Calculated properties

Task: estimate the HSE06 result for TcP2O7 (Pa-3).
Answer: theoretical VBM–CBM gap 3.36 eV

Q: What does r2SCAN0 give for KPF$_{6}$ (R$\bar{3}$)?
A: The theoretical VBM–CBM gap is 11.67 eV.

Q: What does r2SCAN give for MnCoZnAs (I41/amd)?
A: The theoretical VBM–CBM gap is 0.00 eV.

Task: estimate the PBE result for CoSnF$_{6}$ (R$\bar{3}$).
Answer: theoretical VBM–CBM gap 0.81 eV

Task: estimate the HSE06 result for Na$_{2}$CN$_{2}$ (C2/m).
Answer: theoretical VBM–CBM gap 4.51 eV

Task: estimate the r2SCAN+rVV10 result for K2HgSnTe4 (I-42m).
Answer: theoretical VBM–CBM gap 0.68 eV

Task: estimate the HSE06 result for orthorhombic B$_{6}$S.
Answer: theoretical VBM–CBM gap 3.90 eV

Q: What does HSE06 give for Tl$_{2}$Sn$_{2}$S$_{5}$ (C2/c)?
A: The theoretical VBM–CBM gap is 2.12 eV.
When it is measured, the band gap is 1.17 eV.

Q: What does HSE06 give for CsInO$_{2}$ (P4/nmm)?
A: The theoretical VBM–CBM gap is 2.27 eV.

Q: What does an optimally tuned hybrid with spin-orbit coupling give for cubic BaSnO3 (Pm-3m)?
A: The theoretical VBM–CBM gap is 3.23 eV.
When BaSnO3 (Pm-3m) is measured, the band gap is 3.1 eV (perovskite).

Q: What does r2SCAN give for Sr3TlSn3Bi (Pm)?
A: The theoretical VBM–CBM gap is 0.00 eV.

Task: estimate the PBE result for hexagonal RbTbTe2 (P63/mmc, #194) (remark: 4f levels left out).
Answer: theoretical VBM–CBM gap 1.36 eV

Q: What does HSE06 give for Li$_{2}$SrGeS$_{4}$ (I$\bar{4}$2m)?
A: The theoretical VBM–CBM gap is 3.24 eV.
As measured, it has a band gap of 3.75 eV (powder, optical absorption edge).

Task: estimate the optB86b-vdW result for SrCaBr$_{4}$ (P2/m).
Answer: theoretical VBM–CBM gap 4.28 eV

Task: estimate the r2SCAN result for Hf$_{3}$B$_{5}$C (P$\bar{6}$2m).
Answer: theoretical VBM–CBM gap 0.00 eV

Q: What does HSE06 give for HgCdP$_{8}$ (P$\bar{1}$)?
A: The theoretical VBM–CBM gap is 1.30 eV.